Computed values

Compound & Symmetry & System & lab value & Theory & Volume [Å3/atom] \\
\hline
Sc$_3$O & R$\bar{3}$m, rhombohedral & - & - & r2SCAN & 19 \\
BaThSb$_2$ & R$\bar{3}$m, rhombohedral & - & - & r2SCAN+rVV10 & 37 \\
Hf$_3$Os$_2$Hg$_2$ & I4/mmm, tetragonal & - & - & r2SCAN & 19 \\
Ca$_2$BiScO$_6$ & P2$_1$/c, monoclinic & - & - & r2SCAN & 13 \\
Si$_2$O$_3$Cl$_2$ & C2, monoclinic & - & Si2O3Cl2 (R-3): volume 20.34 Å³/atom (291 K, diffraction) & r2SCAN+rVV10 & 19 \\
HgUO$_4$ & Cmmm, orthorhombic & - & - & r2SCAN & 16 \\
Cd$_2$SnSiAs$_4$ & I$\bar{4}$, tetragonal & - & - & r2SCAN+rVV10 & 26 \\
ScZr$_{23}$N$_{32}$ & Pm, monoclinic & - & - & r2SCAN & 12 \\
Na$_4$Al$_3$Ge$_3$O$_{12}$(NO$_2$) & Cc, monoclinic & - & - & r2SCAN & 15 \\
CsB4O6 & Pbam & - & - & r2SCAN & 15 \\
NaInSi$_2$P$_4$ & I$\bar{4}$, tetragonal & - & - & HSE06 & 22 \\
NaCd$_{26}$Se$_{26}$I & F$\bar{4}$3m, cubic & - & - & HSEsol & 28 \\
Sr$_3$Ir$_8$Ge$_7$Si & Amm2, orthorhombic & - & - & r2SCAN & 19 \\
Mg12Hg3SnTe16 & P-4m2 & no spin & - & HSEsol & 34 \\
CsLiZnGeP$_4$ & I$\bar{4}$, tetragonal & - & - & r2SCAN+rVV10 & 24 \\
Bi$_6$Mo$_2$O$_{15}$ & P1, triclinic & - & - & r2SCAN+rVV10 & 15 \\
BaLaAu3 & Cmcm & - & - & r2SCAN & 28 \\
Ba$_3$Mg$_2$Sn$_3$ & Cmcm, orthorhombic & - & - & r2SCAN & 35 \\
Fe8AuAl & Pmma & - & - & r2SCAN & 12 \\
NiMnO3 & C2/m & - & - & r2SCAN+U & 10 \\
CaPt$_{10}$Cu$_{18}$Zn$_3$ & P4/mmm, tetragonal & - & - & r2SCAN & 13 \\
KS$_9$ & C2, monoclinic & - & - & PBEsol & 30 \\
Tl$_4$SrTe$_3$ & I4/mcm, tetragonal & - & - & r2SCAN+rVV10 & 33 \\
Ta$_{21}$Se$_4$S$_3$ & C2/m, monoclinic & - & - & r2SCAN & 18 \\
GeTaO4F & P4/n & - & - & HSE06 & 14 \\
LiBi$_3$O$_8$ & P2, monoclinic & - & - & r2SCAN & 13 \\
NiGa2 & Immm & - & - & r2SCAN & 14 \\
Pt$_3$PbSn$_5$ & C2/c, monoclinic & - & - & r2SCAN & 23 \\
Ba$_2$P$_2$S$_6$ & P2$_1$/c, monoclinic & - & volume 25.44 Å³/atom (diffraction) & r2SCAN & 26 \\
Co$_2$Ga$_4$O$_9$ & C2/m, monoclinic & - & - & r2SCAN & 10 \\
ScCoNi & Imma & - & - & r2SCAN & 14 \\
Sr2NF & R-3m & - & - & HSE06 & 19 \\